Calculated properties

With mBEEF, we obtain for Ti2AsPSe8 in C2/m, monoclinic (ε_biax = -3.6% in the (001) plane) a density of states within about 0.4 eV of the Fermi energy of 0.308 states/eV per atom.
With GGA-PBEsol, we obtain for HfPt2Ni in I4/mmm, tetragonal a ΔEf of -0.88 eV atom⁻¹.
With PBEsol+DMFT, we obtain for orthorhombic CuGeO3 in Pmma a maximum PM-phase persistent d-shell moment of 0.864 μB and a largest instantaneous d-shell moment m_inst of 0.942 μB.
Calculations on monoclinic BaBiO3 in C2/m (+1.5% uniaxial strain along [001]) with PET-OMat-S (machine-learned potential) yield a cell volume per atom of 17.3 Å³ per atom. Measurements on unstrained BaBiO3 (C2/m) find a volume of 16.42 Å³/atom (diffraction).
With r2SCAN0, we obtain for SiH4 in C2/c, monoclinic (at a pressure of 2 GPa) an onset energy of strong light absorption (abs. coeff. 10/μm) of 8.812 eV, a k (589 nm) of 0.000 and a k (193 nm) of 0.000.
Calculations on Tl2ZnF4 in I4/mmm (-2% biaxial strain in the (001) plane) with HSE yield an onset energy of strong light absorption (abs. coeff. 10/μm) of 4.890 eV, a 589 nm reflectivity of 7.988 %, an index of refraction n for 589 nm light of 1.788, a k (589 nm) of 0.000, an index of refraction n for 193 nm light of 1.861 and a k (193 nm) of 0.973.
Calculations on C8H7AsO2 in P21, monoclinic with r2SCAN+D3(BJ) yield a crystal density of 1.741 g/cm3, a mean NN distance of 1.186 Å, a lattice constant a of 4.241 Å, a cell parameter along the b axis of 7.439 Å, a unit-cell parameter c of 12.84 Å and a conventional-cell β of 98.56 °.
With SevenNet-l3i5 (machine-learned potential), we obtain for MnFeCoPt in I-4m2, tetragonal (same cell size and shape as MnFeCoNi) a shear modulus (VRH average) of 108.8 GPa, a Hill-averaged Young's modulus of 299.1 GPa, an elastic stiffness coefficient c11 of 409.8 GPa, an elastic stiffness coefficient c12 of 339.8 GPa, an elastic stiffness coefficient c13 of 389.7 GPa and an elastic stiffness coefficient c33 of 726.7 GPa.
With GW (G0W0 from PBE), we obtain for HfZrO4 in P-4m2, tetragonal (ε_biax = -1.2% in the (001) plane) a calculated Eg^dir of 6.076 eV.
With r²SCAN, we obtain for MgZrIrCo in P42/mmc, tetragonal a density of states within about 0.4 eV of the Fermi energy of 0.345 states/eV per atom.
Calculations on Cu2HgSiSeTe3 in Cm, monoclinic with GGA-PBEsol yield a density of states within about 0.2 eV of the Fermi energy of 0.026 states/eV per atom.
Calculations on C2H6Hg in P21/c, monoclinic ([001]–[010] shear strain: +1.12%) with HSE06+D3 yield a calculated E_gap of 5.24 eV.
With r2SCAN+SOC, we obtain for WC2 in R-3m, rhombohedral a density of states within about 0.2 eV of the Fermi energy of 0.275 states/eV per atom and a Fermi-surface average of vF of 8.861 10⁵ m/s.
Calculations on Hf4MnCu in P4/mmm (+1% uniaxial strain along [100], other dimensions held) with GGA-PBEsol (remark: doubtful) yield a net spin moment of 0.08 μ_B/atom.
With HSE, we obtain for Pt2TaS6 in C2/m, monoclinic a density of states within about 0.2 eV of the Fermi energy of 0.405 states/eV per atom.
With TASK, we obtain for InS in Pnnm, orthorhombic a hole effective mass (harmonic mean over directions) of 0.777 m₀.
Calculations on SiGeC2 in P3m1 (at 4 GPa) with mBJ yield a hole effective mass (harmonic mean over directions) of 0.623 m₀.
Calculations on Sc2Ti3N4 in P-3m1, trigonal with GGA-PBEsol yield a 589 nm reflectivity of 33.24 %, an index of refraction n for 589 nm light of 2.084, a k (589 nm) of 1.725, an index of refraction n for 193 nm light of 2.140 and a k (193 nm) of 1.741.
With PBEsol+D3(BJ), we obtain for BeZnSiGeAs4 in P1, triclinic (remark: doubtful: it includes the strain energy of another functional's geometry) a ΔEf of -0.11 eV atom⁻¹.
Calculations on HfZr2Mg3 in I4/mmm, tetragonal with GGA-PBEsol yield a cell volume per atom of 21.0 Å³ per atom.
With r2SCAN+D4, we obtain for Tl2Ga2S3Te in Pm, monoclinic a calculated Eg^dir of 0.606 eV.
Calculations on SrLaCu2Ge12 in I4/mmm, tetragonal (ε_biax = +0.5% in the (100) plane) with r²SCAN yield a unit-cell parameter c of 13.38 Å, a crystal density of 6.156 g/cm3, a mean NN distance of 2.600 Å, a shortest Cu–neighbor distance in the first coordination shell of 2.610 Å, a longest Cu–X distance (X = first-shell neighbor) of 2.924 Å and an εzz (z normal to the (100) plane) of -0.531 %.
Calculations on ScMnPt2 in P4/mmm, tetragonal (-3.6% equibiaxial strain in (001), other strain components zero) with SevenNet-0 (machine-learned potential) yield a total energy per atom referenced to zero strain of 46.12 meV/atom and an average in-plane stress (tensile positive) of -14.16 GPa.
Calculations on double perovskite Ba2MnMoO6 in Fm-3m with WC yield a calculated E_gap of 0.00 eV.